First-principles data

compound & space group & case & method & remark & result & experimental value \\
\hline
SiO2 & P6222 & - & r²SCAN & - & volume per atom 14 Å3/atom & volume 13.23 Å³/atom (diffraction) \\
diindium tritelluride & - & free-standing 2D crystal, under an in-plane biaxial strain of +1.5% & r2SCAN+D3(BJ) & - & workfunction 5.7 eV & - \\
chalcopyrite magnesium silicon diphosphide & I-42d, tetragonal & uniaxial strain ε = +0.8% along [001] & SCAN & - & direction-averaged hole mass m_h (harmonic mean) 0.368 m_e; strain energy per atom 0.180 meV/atom; σ_uniaxial (tensile > 0) 0.358 GPa & - \\
Ba2CdGeO5 & Pmm2, orthorhombic & - & r²SCAN & - & volume per atom 17 Å3/atom & - \\
HfSn2 & P6222 & +2.4% biaxial strain in the (0001) plane & PBEsol & - & volume per atom 23 Å3/atom & - \\
InGaAl4N6 & P3m1, trigonal & +0.8% (11-20) biaxial strain & PBEsol & - & lattice parameter a 3.201 Å; c-axis length 15.69 Å; crystallographic density D_x 4.522 g/cc; average nearest-neighbor distance 1.922 Å; shortest Al nearest-neighbour distance 1.883 Å; longest Al–X distance (X = first-shell neighbor) 1.938 Å & - \\
Ge2SbInTe5 & P3m1 & - & rVV10 & - & crystallographic density D_x 5.967 g/cc; average nearest-neighbor distance 2.971 Å; lattice parameter a 4.318 Å; c-axis length 35.15 Å; average In-site bond length (3 nearest neighbors) 2.921 Å & Ge2SbInTe5 (trigonal, P-3m1): density 6.4356 g/cm³ (X-ray density from lattice parameters) \\
bismuth(III) telluride & - & free-standing 2D crystal & revPBE & - & computed smallest valence-to-conduction band gap at the same k-point 1.228 eV & - \\
Al4HfZrC5 & R3m, rhombohedral & -2% (11-20) biaxial strain & SevenNet-l3i5 (machine-learned potential) & - & strain energy per atom 11.74 meV/atom; avg. in-plane stress (+ = tension) -7.914 GPa & - \\
Zr3Mo3Si2 & R32, rhombohedral & -1% (0001) biaxial strain & PBE & - & computed band gap E_g 0.0 eV & - \\
HfZr4O10 & I4/mmm, tetragonal & -0.75% (001) biaxial strain & PBEsol & - & electron effective mass m* 0.75 m_e & - \\
YTaCu2Si4 & P4mm, tetragonal & - & PBEsol & - & ΔH_f -0.4 eV per atom & - \\
WMo3Co4 & P-6m2 & - & PBE & - & volume per atom 13 Å3/atom & - \\
ZrHf2O6 & C222, orthorhombic & - & PBE & doubtful & direction-averaged hole mass m_h (harmonic mean) 2.215 m_e & - \\
W2Al2BC & Amm2 & - & PET-MAD-S 1.6 (machine-learned potential) & without LO-TO splitting & highest optical phonon frequency at Γ 591 cm^-1 & - \\
InGa2Al3N6 & P3m1, trigonal & -2.4% (10-10) biaxial strain & PBE0 & - & computed smallest valence-to-conduction band gap at the same k-point 3.232 eV & - \\
MoSSe & Cm, monoclinic & at a pressure of 1 GPa & LDA & - & computed band gap E_g 0.6 eV & MoSSe (P3m1): optical gap 1.78 eV (film, 1 layer, 0 K, photoluminescence of the neutral exciton) \\
CuAu-ordered Ga2AsSb & - & - & PET-MAD-S 1.6 (machine-learned potential) & - & bulk elastic modulus 56 GPa & - \\
ferroelectric orthorhombic hafnium dioxide & - & +0.75% (001) biaxial strain & PBEsol & - & lattice parameter a 5.270 Å; b 5.063 Å; c-axis length 5.021 Å; crystallographic density D_x 10.44 g/cc; average nearest-neighbor distance 2.074 Å; shortest O nearest-neighbour distance 2.047 Å & unstrained HfO2 (phase not stated): density 10.108 g/cm³ (X-ray diffraction) \\
cadmoselite (cadmium(II) selenide) & - & - & PBE+D3(BJ) & - & elastic tensor component C33 79.20 GPa; elastic tensor component C44 10.04 GPa; polycrystalline Poisson's ratio ν (Hill average) 0.393; longitudinal sound velocity v_l (polycrystalline) 3.494 km s⁻¹; transverse sound velocity v_t of the polycrystalline aggregate 1.466 km s⁻¹; Debye temperature (elastic) 160.9 K & C33 83.66 GPa (hexagonal, class 6mm), C44 13.15 GPa (wurtzite, single crystal, 298 K, adiabatic), Poisson's ratio 0.37, longitudinal speed of sound 3.86 km/s (single crystal, 300 K, piezoelectrically active mode), transverse speed of sound 1.54 km/s (single crystal, 300 K, piezoelectrically active shear mode), Debye temperature 180 K \\
C49 zirconium disilicide & - & +1% biaxial (001) strain at constant perpendicular cell length & LDA & - & average DOS within approximately ±0.2 eV of the Fermi level 0.240 states/eV per atom & - \\
Ge7C & C2/m & +1.5% biaxial strain in the (001) plane & LDA & - & volume per atom 20 Å3/atom & - \\
TaMoN2 & P-6m2, hexagonal & - & PBE & - & average DOS within approximately ±0.2 eV of the Fermi level 0.466 states/eV per atom; average band velocity magnitude at E_F 4.662 10⁵ m/s & - \\
W2AuAl5 & P4/mmm, tetragonal & - & PET-OMAD-S (machine-learned potential) & without LO-TO splitting & highest optical phonon frequency at Γ 347 cm^-1 & - \\